DFT results

Task: estimate the PBEsol+DMFT result for HfNb2S6 (P-31m, trigonal).
Answer: theoretical bandgap 0.0 eV

Task: estimate the optB88-vdW result for Sc2InGaN4 (P3m1, trigonal) (under uniaxial strain of +1.6% in the [0001] direction, other dimensions fixed).
Answer: theoretical bandgap 1.3 eV

Q: What does HISS give for HfSe (P63/mmc, hexagonal)?
A: The theoretical bandgap is 0.0 eV.

Q: What does HSE06 give for BaSrMn2Sn2Sb2 (Amm2)?
A: The theoretical bandgap is 0.0 eV.

Task: estimate the LDA result for Sn4P5N3 (R3, rhombohedral).
Answer: theoretical bandgap 0.0 eV

Task: estimate the LDA result for Li4CaBi2 (R-3m) (on the lattice of Li4CaSb2).
Answer: theoretical bandgap 0.4 eV

Q: What does sX-LDA give for Al2ZrO5 (Cmcm, orthorhombic) (under biaxial strain of +1% in the (001) plane)?
A: The theoretical bandgap is 6.3 eV.

Q: What does LDA give for BaMoO4 (Cmcm) (on the lattice of SrMoO4)?
A: The theoretical bandgap is 3.8 eV.
In experiments on unstrained BaMoO4 (scheelite, I41/a), the optical gap is 4.5 eV (powder, ball-milled 5 h at 500 rpm, crystallite size 24 nm, UV-Vis absorption).

Q: What does AM05 give for Ga2AlP3 (I-4m2)?
A: The theoretical bandgap is 1.6 eV.

Task: estimate the HSE06 result for Ga2SeS3 (P1, triclinic).
Answer: theoretical bandgap 1.9 eV

Q: What does r2SCAN give for ferroelectric LiTaO3 (R3c)?
A: The theoretical bandgap is 4.3 eV.
Experiment gives LiTaO3 (R3c) an optical gap of 4.64 eV (single crystal, optical absorption).

Q: What does r2SCAN give for Hf2PdCu2 (I4/mmm, tetragonal)?
A: The theoretical bandgap is 0.0 eV.